TcNBr in P-6m2, hexagonal; DFT-r2SCAN; DOS within ~0.2 eV of EF: 0.793 states/eV per atom
NbVC2 in P-6m2, hexagonal, under an applied pressure of 10 GPa; DFT-PBE; cell length a: 2.924 Å; cell parameter along the c axis: 5.481 Å; D_calc: 6.868 g/cm3; average nearest-neighbour interatomic distance: 2.148 Å; minimum first-shell coordination distance d_min of V: 2.120 Å; longest V–neighbour distance in the first coordination sphere: 2.120 Å
CoGe in F-43m, cubic; DFT (LDA); average volume per atom: 16.9 Å³ per atom
FeIrMn6N2 in Fm-3m, cubic, (001) biaxial strain, ε = -1.2%; DFT-PBE; D_calc: 9.771 g/cm3; average nearest-neighbour interatomic distance: 2.009 Å; minimum first-shell coordination distance d_min of Mn: 1.849 Å; longest Mn–neighbour distance in the first coordination sphere: 1.882 Å; out-of-plane strain ε⊥ for the (001) orientation: 0.552 %
MgSn5O6 in P4mm, tetragonal; PBE+D3(BJ); hole effective mass (harmonic mean over directions): 1.401 m0
SnCoAu2 in P-6m2, hexagonal; DFT-PBE (remark: not the ground state); net magnetic moment μ: 0.50 μ_B/atom
K3Sb2Cl9 in P321, trigonal, +3% biaxial strain parallel to (0001), zero out-of-plane strain; DFT-PBEsol; hole effective mass (harmonic mean over directions): 0.783 m0; strain energy: 2.158 meV atom⁻¹; average of the two in-plane principal stresses (tension taken as positive): 0.458 GPa
C49 ZrSi2, +3.6% biaxial strain parallel to (001), zero out-of-plane strain; DFT-PBE; calculated E_gap: 0.00 eV; vs observed: unstrained ZrSi2 (Cmcm): band gap 0 eV (metallic, no gap)
Nb2HfPb3O9 in Cmmm, orthorhombic, uniaxial strain ∥ [010]: +2%; SevenNet-0 (machine-learned potential); average volume per atom: 14.1 Å³ per atom
D022 VPt3 in I4/mmm, -3% uniaxial strain along [110]; SCAN; DOS within ~0.2 eV of EF: 0.744 states/eV per atom; mean Fermi velocity ⟨vF⟩: 4.170 10⁵ m/s; spin polarization P close to the Fermi level: 28.67 %; largest local spin magnetic moment μ_spin: 1.147 μB; vs observed: unstrained VPt3 (phase not stated): ordered moment 1 μB (for V, 1.7 K, atomically ordered)
ZrGeO4 in Cmmm, orthorhombic; DFT-PBE; bulk elastic modulus: 198 GPa; vs observed: ZrGeO4 (I41/a): bulk modulus 238 GPa (high-pressure angle-dispersive powder X-ray diffraction)
InSc7N8 in P2/m, monoclinic, under an applied pressure of 6 GPa; DFT-PBE (remark: doubtful); electron band mass: 0.26 m0
CuNiF4 in Cmmm, +3% uniaxial strain along [100]; DFT-PBE (remark: doubtful); net magnetic moment μ: 0.17 μ_B/atom
Ga2Sb2S3Te3, sheet, on the lattice of Sc2Sb2S3Te3; HSEsol; calculated E_gap: 0.80 eV
In2Fe4NbTa in R-3m, rhombohedral; PET-OMAD-S (machine-learned potential); average volume per atom: 13.8 Å³ per atom
WHfSe2Te2 in P-6m2, +2% uniaxial strain along [11-20], other dimensions held; r2SCAN+D3(BJ); calculated E_gap: 0.00 eV
Mo2S3Se in P3m1, trigonal, uniaxial strain ∥ [11-20]: +1%; PBE+D3(BJ); lowest ω_opt(Γ) (< 0 if imaginary): 34.60 cm-1
WTiSi4 in Amm2, orthorhombic; DFT-PBE; DOS within ~0.2 eV of EF: 0.562 states/eV per atom
Zn2Ge2N3Cl3 in R3, rhombohedral; PET-OMAD-S (machine-learned potential); GH: 33.87 GPa; E_VRH: 91.46 GPa; elastic constant C11: 252.3 GPa; elastic constant C12: 93.85 GPa; elastic constant C13: 29.86 GPa; elastic constant C33: 153.9 GPa
Cr3Te4 in C2/m, -3% biaxial strain in the (010) plane, other dimensions held; PET-OMat-S (machine-learned potential); strain energy: 14.26 meV atom⁻¹; average of the two in-plane principal stresses (tension taken as positive): -3.166 GPa
GeSi3O8 in P3m1; DFT-PBEsol; ΔHf: -2.30 eV per atom
RuBaO2Se in P4/mmm, tetragonal, under an applied pressure of 15 GPa; DFT-PBE; DOS within ~0.2 eV of EF: 0.749 states/eV per atom; spin polarization P close to the Fermi level: 2.49 %
Sb2Ti2O7 in Fd-3m; DFT-r2SCAN; ΔHf: -2.32 eV per atom
GeO2 in P41212, at 6 GPa; HSE06@PBE; calculated E_gap: 5.05 eV; vs observed: GeO2 (rutile, P42/mnm) at ambient pressure: band gap 4.68 eV (10 K, optical absorption)